Calculated properties

compound	symmetry	case	method	result	expt.
BaMgO₂	P3₁21, No. 152	temperature: 300 K	r²SCAN	lattice thermal conductivity (a) 4.2 W/(m K); lattice thermal conductivity (b) 4.2 W/(m K); lattice thermal conductivity (c) 4.4 W/(m K)	-
ordered SnTe₀.₅Se₁.₅	Pm, No. 6	temperature: 600 K	r2SCAN+rVV10	lattice thermal conductivity 2.1 W/(m K); isotopically pure lattice thermal conductivity 2.1 W/(m K); lattice thermal conductivity in 100 nm grains 1.7 W/(m K); lattice thermal diffusivity 1.4 mm²/s; isochoric heat capacity 1.47 MJ/(m³ K); heat capacity weighted anharmonic linewidth percent of frequency 4.4	-
In₆TeO₁₂	R-3, No. 148	temperature: 300 K	r²SCAN	lattice thermal conductivity 5.2 W/(m K); isotopically pure lattice thermal conductivity 5.2 W/(m K); lattice thermal conductivity in 100 nm grains 3.1 W/(m K); lattice thermal diffusivity 2.0 mm²/s; isochoric heat capacity 2.61 MJ/(m³ K); heat capacity weighted anharmonic linewidth percent of frequency 2.4	-
CrRhBr₆	C2, No. 5	temperature: 300 K	r2SCAN+U+rVV10	lattice thermal conductivity 4.2 W/(m K); isotopically pure lattice thermal conductivity 4.2 W/(m K); lattice thermal conductivity in 100 nm grains 2.8 W/(m K); lattice thermal diffusivity 2.8 mm²/s; isochoric heat capacity 1.50 MJ/(m³ K); heat capacity weighted anharmonic linewidth percent of frequency 0.86	-
tetragonal AgGaS₂	-	temperature: 300 K	r²SCAN	lattice thermal conductivity (a) 1.1 W/(m K); lattice thermal conductivity (b) 1.1 W/(m K); lattice thermal conductivity (c) 0.95 W/(m K)	thermal conductivity 1.5 W/(m K) (in the basal plane, 293 K), thermal conductivity 1.4 W/(m K) (along c, 300 K)
TbMoO4F	P21/c	at 300 K	r²SCAN	lattice thermal conductivity 2.5 W/(m K); isotopically pure lattice thermal conductivity 2.5 W/(m K); lattice thermal conductivity in 100 nm grains 1.9 W/(m K); lattice thermal diffusivity 1.1 mm²/s; isochoric heat capacity 2.26 MJ/(m³ K); heat capacity weighted anharmonic linewidth percent of frequency 2.9	-
stranskiite (CuZn₂(AsO₄)₂)	-	temperature: 600 K	r²SCAN	lattice thermal conductivity (a) 3.7 W/(m K); lattice thermal conductivity (b) 3.0 W/(m K); lattice thermal conductivity (c) 2.3 W/(m K)	-
MgAs4	P41212	at 300 K	r²SCAN	lattice thermal conductivity 3.0 W/(m K); isotopically pure lattice thermal conductivity 3.0 W/(m K); lattice thermal conductivity in 100 nm grains 2.0 W/(m K); lattice thermal diffusivity 1.8 mm²/s; isochoric heat capacity 1.65 MJ/(m³ K); heat capacity weighted anharmonic linewidth percent of frequency 1.3	-
Sr2SiTe2S2	P21/m	at 300 K	r2SCAN+rVV10	lattice thermal conductivity 1.1 W/(m K); isotopically pure lattice thermal conductivity 1.1 W/(m K); lattice thermal conductivity in 100 nm grains 0.85 W/(m K); lattice thermal diffusivity 0.82 mm²/s; isochoric heat capacity 1.35 MJ/(m³ K); heat capacity weighted anharmonic linewidth percent of frequency 3.1	-
SrSe2O5	P-1	at 300 K	r²SCAN	lattice thermal conductivity (a) 1.4 W/(m K); lattice thermal conductivity (b) 1.3 W/(m K); lattice thermal conductivity (c) 1.0 W/(m K)	-
CaZnNiF₆	P4₂nm, No. 102	temperature: 300 K	r2SCAN+U	lattice thermal conductivity 4.1 W/(m K); isotopically pure lattice thermal conductivity 4.1 W/(m K); lattice thermal conductivity in 100 nm grains 3.4 W/(m K); lattice thermal diffusivity 1.4 mm²/s; isochoric heat capacity 2.81 MJ/(m³ K); heat capacity weighted anharmonic linewidth percent of frequency 3.5	-
trirutile Li₂GeF₆	-	temperature: 300 K	r²SCAN	lattice thermal conductivity 3.7 W/(m K); isotopically pure lattice thermal conductivity 3.7 W/(m K); lattice thermal conductivity in 100 nm grains 3.1 W/(m K); lattice thermal diffusivity 1.1 mm²/s; isochoric heat capacity 3.25 MJ/(m³ K); heat capacity weighted anharmonic linewidth percent of frequency 4.8	-
Na2PtSe2	Cmc21	at 300 K	r²SCAN	lattice thermal conductivity 1.9 W/(m K); isotopically pure lattice thermal conductivity 2.0 W/(m K); lattice thermal conductivity in 100 nm grains 1.6 W/(m K); lattice thermal diffusivity 1.1 mm²/s; isochoric heat capacity 1.76 MJ/(m³ K); heat capacity weighted anharmonic linewidth percent of frequency 4.1	-
EuMoO₄	I4₁/a, No. 88	temperature: 600 K	r²SCAN	lattice thermal conductivity 1.8 W/(m K); isotopically pure lattice thermal conductivity 1.8 W/(m K); lattice thermal conductivity in 100 nm grains 1.6 W/(m K); lattice thermal diffusivity 0.66 mm²/s; isochoric heat capacity 2.77 MJ/(m³ K); heat capacity weighted anharmonic linewidth percent of frequency 4.8	-
ScSiSe₃	R-3, No. 148	temperature: 600 K	r2SCAN+rVV10	lattice thermal conductivity (a) 5.2 W/(m K); lattice thermal conductivity (b) 5.2 W/(m K); lattice thermal conductivity (c) 0.85 W/(m K)	-
Sr2ZnAs2	Cmc21	at 300 K	r2SCAN+rVV10	lattice thermal conductivity (a) 2.2 W/(m K); lattice thermal conductivity (b) 0.90 W/(m K); lattice thermal conductivity (c) 1.5 W/(m K)	-